Calculated properties

Compound & Symmetry & System & experimental value & Functional & Result \\
\hline
Ir$_3$Fe & Cmcm, No. 63 & - & - & DFT (r2SCAN) & volume 13.8 Å³ per atom \\
GaAlSe2 & P-6m2 & - & - & rev-vdW-DF2 & volume 25.0 Å³ per atom \\
CuAuK$_2$Te$_2$ & C2/m, No. 12 & - & - & DFT (r2SCAN) & theoretical band gap 1.49 eV \\
Ru$_3$Pt$_3$Hf$_2$ & Pmmm, No. 47 & - & - & MACE-MPA-0 (machine-learned potential) & bulk modulus 232 GPa \\
Fe5B2Si & I4/mcm & - & net moment = 1.13 μB/atom (at 5 K, from the magnetisation in 5 T, on a polycrystal) & BEEF-vdW & magnetic moment 1.07 μB per atom \\
Ge$_3$Se$_2$S & Amm2, No. 38 & (001)-plane biaxial strain: +1.6% & - & r2SCAN+rVV10 & theoretical band gap 0.00 eV \\
Sc$_4$GeTe$_3$ & Pm$\bar{3}$m, No. 221 & ordered Immm structure with 50% unlike-atom pairs & - & MACE-MPA-0 (machine-learned potential) & volume 24.4 Å³ per atom \\
ReNb$_4$ & I4/m, No. 87 & - & - & DFT (r2SCAN) & volume 17.2 Å³ per atom \\
Ti4HfSiN2 & P-6m2 & - & - & PET-OMat-S (machine-learned potential) & bulk modulus 151 GPa \\
PtLaGe$_2$Si & I4mm, No. 107 & - & - & AM05 & formation energy -0.84 eV per atom \\
InHfSc & P4/nmm, No. 129 & - & - & DFT (r2SCAN) & volume 23.6 Å³ per atom \\
PbBi2HfO6 & R3 & - & - & DFT (PBEsol) & electron effective mass 0.87 electron masses \\
Zn$_2$Cd$_2$MgO$_5$ & C222, No. 21 & - & - & optB88-vdW & theoretical band gap 0.70 eV \\
Na2Al2SeS3 & C2 & - & - & hybrid DFT (HSE06) & electron effective mass 0.28 electron masses \\
BiTaO$_4$ (bismuth tantalate) & P2/c, No. 13 & - & - & DFT (r2SCAN) & hole mass (harmonic mean over directions) 0.861 m_e; shear modulus (Hill average) 58.51 GPa; Young's modulus (Hill average) 152.4 GPa; Poisson's ratio (Hill average) 0.303; longitudinal speed of sound in a polycrystal 4.694 km/s \\
VNb$_2$N$_3$ & Cm, No. 8 & - & - & DFT (r2SCAN) & volume 10.0 Å³ per atom \\